DFT results

| crystal | space group | method | remark | mean atomic volume [Å³ per atom] | experimental value |
|---|---|---|---|---|---|
| cubic gold diantimonide (AuSb₂) | Pa3̄, cubic | PET-MAD-S 1.6 (machine-learned potential) | - | 26 | volume 24.60 Å³/atom (diffraction) |
| hcp Sc | P63/mmc | DFT-PBEsol | - | 24 | volume 24.97 Å³/atom (diffraction) |
| Co3Au | Pm-3m | SevenNet-0 (machine-learned potential) | - | 13 | - |
| monoclinic CoCu | C2/m, monoclinic | MEAM (force field) | - | 12 | - |
| monoclinic Hf₂TiN₃ | C2/m, monoclinic | DFT-PBEsol | - | 11 | - |
| monoclinic In₆Se₃TeS₂ | Cm, monoclinic | PBE+D3(BJ) | - | 29 | - |
| Mg2SnO2Se2 | Cm | DFT-PBEsol | - | 21 | - |
| cubic PdZnAl | F4̄3m, cubic | DFT-PBEsol | - | 17 | - |
| monoclinic InGa₂Al₂AsSb₄ | C2, monoclinic | DFT-PBEsol | - | 29 | - |
| Ti2GeO6 | C2 | DFT-PBE | - | 18 | - |
| triclinic Li₂VMoO₄ | P1̄, triclinic | DFT-PBEsol | - | 9 | - |
| monoclinic ZnHgB₄C₂Si₂ | Pm, monoclinic | DFT-PBEsol | - | 13 | - |
| orthorhombic strontium carbonate (SrCO₃) | Pnma, orthorhombic | DFT-PBE | - | 15 | volume 12.95 Å³/atom (diffraction) |
| InSbSTe2 | R3m | PBE+D3(BJ) | - | 28 | - |
| zinc-blende GaAs | F-43m | PBE+D3(BJ) | - | 23 | volume 22.59 Å³/atom (diffraction) |
| orthorhombic TiPtCuAl₃ | Amm2, orthorhombic | EAM (force field) | doubtful: it relaxed to a cell whose proportions differ from the given one's by over 8% | 15 | - |
| triclinic Y₂InGa₉N₁₂ | P1, triclinic | DFT-r2SCAN | - | 13 | - |
| monoclinic Cd₂GeSiO₆ | P2₁/c, monoclinic | MACE-MPA-0 (machine-learned potential) | - | 10 | - |
| hexagonal CuBi | P6₃/mmc, hexagonal | DFT-PBEsol | - | 21 | - |
| monoclinic Pb₃Se₂Te | P2₁/m, monoclinic | PET-MAD-S 1.6 (machine-learned potential) | - | 31 | - |
| CaCuP | P63/mmc | DFT-r2SCAN | - | 18 | - |
| tetragonal LaYGa₂O₆ | I4̄2m, tetragonal | DFT-PBE | - | 12 | - |
| PtPd3Ni2Si3 | Amm2 | MACE-MPA-0 (machine-learned potential) | - | 13 | - |
| B2 AgZn | - | AM05 | - | 15 | volume 15.72 Å³/atom (diffraction) |